mBEEF gives cubic TiBi (No. 198) an atomic volume of 21 Å³ per atom.
BEEF-vdW predicts that trigonal Mg2In2S3Te2 (No. 164) has an E_form of -0.8 eV per atom.
HSE gives cubic Ba2SnTiO6 (No. 225) (same cell size and shape as Pb2SnTiO6) a theoretical electronic band gap of 4.9 eV.
Experimentally, LaSb (NaCl type, Fm-3m) has a formation enthalpy of -70.8 kcal/mol. RPA@r2SCAN gives hexagonal lanthanum antimonide (LaSb) (No. 194) (remark: doubtful: it includes the strain energy of another functional's geometry) an E_form of -1.2 eV per atom.
HSE gives Mn3P (I-4) (+0.8% uniaxial strain along [001]) a magnetic moment of 2.3 Bohr magnetons per atom.
r²SCAN predicts that trigonal AgAu2CuIn2 (No. 156) has an electronic density of states near the Fermi level (within about 0.2 eV) of 0.236 states/eV per atom.
As measured, ZnSiO3 (C2/c) has a volume of 11.05 Å³/atom (diffraction). r²SCAN gives rhombohedral zinc metasilicate (ZnSiO3) (No. 167) an atomic volume of 8 Å³ per atom.
r2SCAN+D3(BJ)-ATM predicts that cubic LaCu3O4 (No. 223) (at 12 GPa) has an atomic volume of 11 Å³ per atom.
r2SCAN+SOC gives AuZnGa2 (Cmcm) an electronic density of states near the Fermi level (within about 0.2 eV) of 0.258 states/eV per atom.
DFT-LDA gives ScC2 (C2/m) an electronic density of states near the Fermi level (within about 0.2 eV) of 0.108 states/eV per atom.
PBEsol+DMFT predicts that orthorhombic Co2Pt7 (No. 69) has a long-time d-shell moment in the paramagnet (maximum over sites) of 1.583 Bohr magnetons, a largest unscreened (instantaneous) d-shell local moment of 1.918 Bohr magnetons and a quasiparticle mass enhancement factor m*/mb of 2.569.
MS-PBEl gives monoclinic Ga2Te2ClBr (No. 8) a directional harmonic mean hole mass ⟨1/mh*⟩⁻¹ of 0.428 mₑ.
DFT-LDA gives cubic MgLi3 (No. 221) (same cell size and shape as MgGa3) (remark: without LO-TO splitting) a highest Γ-point phonon frequency of 418 cm^-1.
mBJ predicts that trigonal KIrTe2 (No. 164) has a directional harmonic mean hole mass ⟨1/mh*⟩⁻¹ of 1.384 mₑ.
GGA-PBEsol predicts that rhombohedral Pb2Zn3STe4 (No. 160) has an E_form of -0.3 eV per atom.
As measured, unstrained NbPt3 (P21/m) has a volume of 15.35 Å³/atom (diffraction). r²SCAN predicts that D0a NbPt3 (+0.5% biaxial strain parallel to (001)) has an atomic volume of 16 Å³ per atom.
MVS gives CrCu7 (Fm-3m) an electronic density of states near the Fermi level (within about 0.2 eV) of 0.321 states/eV per atom, a spin polarization P close to the Fermi level of -26.88 % and a largest local magnetic moment (spin contribution) of 3.732 Bohr magnetons.
HSE gives Ti3ZrBi2P2 (P-6m2) (at 5 GPa) an atomic volume of 18 Å³ per atom.
GGA-PBEsol predicts that K2CuAuC4 (P4/mmm) (on the lattice of Rb2CuAuC4) has a Hill-averaged shear modulus GH of 15.39 GPa, an isotropic Young's modulus in the Voigt–Reuss–Hill (VRH) scheme of 39.04 GPa, a second-order elastic constant C11 of 19.03 GPa, a second-order elastic constant C12 of 3.50 GPa and a second-order elastic constant C13 of -0.62 GPa.
r²SCAN gives orthorhombic CdCoF5 (No. 71) ([010]–[001] shear strain: +2.4%) (remark: doubtful: two programs disagree under PBEsol) a magnetic moment of 0.6 Bohr magnetons per atom.
PBEsol+D3(BJ) gives tetragonal CHN (at 2 GPa) (remark: doubtful) a directional harmonic mean hole mass ⟨1/mh*⟩⁻¹ of 2.419 mₑ.
GGA-PBEsol predicts that FeCo2Ge4 (C2/m) has a shortest Ge–neighbor distance in the first coordination shell of 2.250 Å and a first-shell Ge bond distance (max.) of 2.473 Å.
GGA-PBEsol predicts that RuNi3Cu3Al (R3m) has an electronic density of states near the Fermi level (within about 0.2 eV) of 0.921 states/eV per atom.
GGA-PBEsol gives trigonal MgCdZn4Te6 (No. 156) a directional harmonic mean hole mass ⟨1/mh*⟩⁻¹ of 0.291 mₑ.